Calculated properties

crystal  space group  case  theory  remark  result  expt.
LaCN2Cl  P21/m  -  DFT (r2SCAN)  -  density 4.429 g/cm³; mean distance to the nearest neighbour 1.855 Å; lattice constant a 5.338 Å; lattice constant b 4.036 Å; lattice constant c 7.588 Å; β of the conventional cell 100.4 °  a = 5.33, b = 4.03, c = 7.545 Å (single crystal, 293 K, single-crystal X-ray diffraction, on the paper's own axes)
Lu3SeP2  Immm, orthorhombic  -  DFT-PBEsol  -  density 8.930 g/cm³; mean distance to the nearest neighbour 2.697 Å; lattice constant a 3.869 Å; lattice constant b 5.484 Å; lattice constant c 11.67 Å; mean distance from the Lu site to its 6 nearest neighbours 2.744 Å  -
Ba2SrGa2  P-3m1, trigonal  -  DFT (r2SCAN)  -  density 4.345 g/cm³; mean distance to the nearest neighbour 3.370 Å; lattice constant a 5.537 Å; lattice constant c 7.222 Å; mean distance from the Ga site to its 11 nearest neighbours 3.552 Å  -
lautite (CuAsS)  -  -  DFT-PBEsol  -  density 4.984 g/cm³; mean distance to the nearest neighbour 2.264 Å; lattice constant a 11.26 Å; lattice constant b 3.760 Å; lattice constant c 5.366 Å; mean distance from the Cu site to its 4 nearest neighbours 2.287 Å  a = 11.347, b = 3.753, c = 5.453 Å (298 K, diffraction, on the paper's own axes); CuAsS (lautite, Pna21): density = 4.9 g/cm³ (measured)
La2Cr2O3S2  I4/mmm  -  DFT (r2SCAN)  not the ground state  density 5.509 g/cm³; mean distance to the nearest neighbour 2.322 Å; lattice constant a 4.069 Å; lattice constant c 17.98 Å; mean distance from the Cr site to its 2 nearest neighbours 2.035 Å  -
AgPbAsO4  P-1, triclinic  -  DFT (r2SCAN)  -  density 6.999 g/cm³; mean distance to the nearest neighbour 1.859 Å; lattice constant a 4.849 Å; lattice constant b 5.842 Å; lattice constant c 7.993 Å; mean distance from the Ag site to its 2 nearest neighbours 2.180 Å  -
SrCaSn2N4  P4mm  -  hybrid DFT (HSE06)  -  density 5.448 g/cm³; mean distance to the nearest neighbour 2.137 Å; lattice constant a 3.925 Å; lattice constant c 8.332 Å; mean distance from the Sn site to its 5 nearest neighbours 2.128 Å  -
LiTaO3  C2/m, monoclinic  -  DFT (r2SCAN)  -  density 6.538 g/cm³; mean distance to the nearest neighbour 1.896 Å; lattice constant a 9.320 Å; lattice constant c 6.159 Å; mean distance from the Li site to its 2 nearest neighbours 1.936 Å  LiTaO3 (3m, R3c): density = 7.45 g/cm³ (single crystal)
Fr2AsOCl5  I4mm, tetragonal  -  DFT (r2SCAN)  -  density 4.250 g/cm³; mean distance to the nearest neighbour 2.490 Å; lattice constant a 7.188 Å; lattice constant c 10.80 Å; mean distance from Cl to its nearest neighbour 2.370 Å  -
Y2MoWO8  C2, monoclinic  -  DFT (r2SCAN)  -  density 6.671 g/cm³; mean distance to the nearest neighbour 1.951 Å; lattice constant a 6.897 Å; lattice constant b 10.97 Å; lattice constant c 5.053 Å; β of the conventional cell 130.3 °  -
CsCl-type ScCu  -  -  DFT-PBEsol  -  density 5.435 g/cm³; mean distance to the nearest neighbour 2.782 Å; lattice constant a 3.212 Å; mean distance from the Cu site to its 8 nearest neighbours 2.782 Å  a = 3.257 Å (experimental lattice constant quoted from earlier work)
lonsdaleite Ge  -  initially hexagonal diamond  DFT (r2SCAN)  -  density 5.286 g/cm³; mean distance to the nearest neighbour 2.452 Å; lattice constant a 3.996 Å; lattice constant c 6.599 Å; shortest distance from Ge to another atom 2.452 Å  Ge (P63/mmc): a = 3.986, c = 6.577 Å (nanostructure, synchrotron X-ray diffraction); Ge (diamond, Fd-3m): density = 5.32 g/cm³ (298 K)
ZnHgTe2  P-4m2, tetragonal  -  DFT (r2SCAN)  -  density 6.793 g/cm³; mean distance to the nearest neighbour 2.707 Å; lattice constant a 4.471 Å; lattice constant c 6.374 Å; mean distance from the Zn site to its 4 nearest neighbours 2.667 Å  -
AgAl4  C2/m, monoclinic  -  DFT-PBEsol  -  density 4.395 g/cm³; mean distance to the nearest neighbour 2.801 Å; lattice constant a 9.383 Å; lattice constant b 2.852 Å; lattice constant c 7.009 Å; β of the conventional cell 119.6 °  -
W8NbMo  P-1  -  DFT (r2SCAN)  -  density 17.17 g/cm³; mean distance to the nearest neighbour 2.739 Å; lattice constant a 5.272 Å; lattice constant b 5.273 Å; lattice constant c 6.350 Å; mean distance from Mo to its 8 nearest neighbours 2.754 Å  -
Y3CuS6  P-1, triclinic  -  DFT (r2SCAN)  -  density 3.908 g/cm³; mean distance to the nearest neighbour 2.496 Å; lattice constant a 4.135 Å; lattice constant b 6.621 Å; lattice constant c 8.355 Å; mean distance from the S site to its first shell of neighbours 2.586 Å  -
Ga4TeSe2S  Cm  -  r²SCAN+D3(BJ)  -  density 4.887 g/cm³; mean distance to the nearest neighbour 2.436 Å; lattice constant a 16.43 Å; lattice constant b 3.801 Å; lattice constant c 6.561 Å; β of the conventional cell 98.32 °  -
PbCd4Se5  Imm2, orthorhombic  -  DFT (r2SCAN)  -  density 5.678 g/cm³; mean distance to the nearest neighbour 2.682 Å; lattice constant a 4.374 Å; lattice constant b 22.68 Å; lattice constant c 6.202 Å; mean distance from Se to its 4 nearest neighbours 2.721 Å  -
La2AgAu3Si4  C222  -  DFT (r2SCAN)  -  density 9.225 g/cm³; mean distance to the nearest neighbour 2.634 Å; lattice constant a 6.168 Å; lattice constant b 10.34 Å; lattice constant c 6.146 Å; mean distance from Ag to its 4 nearest neighbours 2.607 Å  -
Na2HgSiS2Se2  Fmm2, orthorhombic  -  DFT (r2SCAN)  -  density 3.922 g/cm³; mean distance to the nearest neighbour 2.377 Å; lattice constant a 7.942 Å; lattice constant b 8.149 Å; lattice constant c 13.00 Å; mean distance from the Na site to its 4 nearest neighbours 2.773 Å  -
MgAg2HfTe4  I-42m, tetragonal  -  DFT (r2SCAN)  -  density 5.758 g/cm³; mean distance to the nearest neighbour 2.766 Å; lattice constant a 6.460 Å; lattice constant c 12.84 Å; mean distance from Ag to its 4 nearest neighbours 2.805 Å  -
MoCo4Rh2Ga  P4/mmm  -  DFT (r2SCAN)  -  density 10.45 g/cm³; mean distance to the nearest neighbour 2.548 Å; lattice constant a 5.169 Å; lattice constant c 3.610 Å; mean distance from Rh to its 12 nearest neighbours 2.574 Å; mean distance from Co to its 12 nearest neighbours 2.574 Å  -
Mg4Pd3AuAl2  C2, monoclinic  -  DFT (r2SCAN)  -  density 6.263 g/cm³; mean distance to the nearest neighbour 2.594 Å; lattice constant a 8.880 Å; lattice constant b 5.515 Å; lattice constant c 8.167 Å; β of the conventional cell 117.8 °  -
pyrite PtN2  -  -  DFT (r2SCAN)  -  density 13.23 g/cm³; mean distance to the nearest neighbour 1.639 Å; lattice constant a 4.821 Å; mean distance from the N site to its 4 nearest neighbours 1.917 Å  a = 4.804 Å (synchrotron X-ray diffraction)
SiSn  C2/c  -  hybrid DFT (HSE06)  -  density 4.572 g/cm³; mean distance to the nearest neighbour 2.486 Å; lattice constant a 8.492 Å; lattice constant b 8.490 Å; lattice constant c 7.230 Å; β of the conventional cell 125.1 °  -
HfW3  P4/mmm, tetragonal  -  DFT (r2SCAN)  -  density 18.00 g/cm³; mean distance to the nearest neighbour 2.797 Å; lattice constant a 4.577 Å; lattice constant c 3.215 Å; mean distance from the W site to its 8 nearest neighbours 2.797 Å  -
Ir2Cd3  P-3m1  -  DFT (r2SCAN)  -  density 12.44 g/cm³; mean distance to the nearest neighbour 2.694 Å; lattice constant a 4.519 Å; lattice constant c 5.444 Å; mean distance from the Cd site to its first shell of neighbours 2.939 Å  -
Co3IrSb4TeSe3  R3, rhombohedral  -  hybrid DFT (HSE06)  -  density 8.949 g/cm³; mean distance to the nearest neighbour 2.492 Å; lattice constant a 8.643 Å; lattice constant c 10.50 Å; mean distance from Ir to its 6 nearest neighbours 2.582 Å; mean distance from Co to its 6 nearest neighbours 2.508 Å  -
MgPbF6  R-3, rhombohedral  -  DFT (r2SCAN)  -  density 6.180 g/cm³; mean distance to the nearest neighbour 2.123 Å; lattice constant a 6.654 Å; lattice constant c 7.263 Å; mean distance from the Mg site to its 12 nearest neighbours 2.567 Å  -
MgSc2O4  Imma  -  DFT (r2SCAN)  -  density 3.591 g/cm³; mean distance to the nearest neighbour 2.031 Å; lattice constant a 6.132 Å; lattice constant b 6.203 Å; lattice constant c 8.667 Å; mean distance from the Sc site to its first shell of neighbours 2.065 Å  -
IrPdCuGa  F-43m, cubic  (001) plane strained biaxially by +1%  DFT (r2SCAN)  -  density 13.24 g/cm³; mean distance to the nearest neighbour 2.601 Å; shortest distance from Cu to its first shell of neighbours 2.601 Å; longest distance from Cu to its first shell of neighbours 2.601 Å; strain normal to the (001) plane -1.343 %  -
Ge2C3  R3m, rhombohedral  -  DFT (r2SCAN)  -  density 5.569 g/cm³; mean distance to the nearest neighbour 1.852 Å; lattice constant a 3.129 Å; lattice constant c 38.25 Å; mean distance from the C site to its 4 nearest neighbours 1.897 Å  -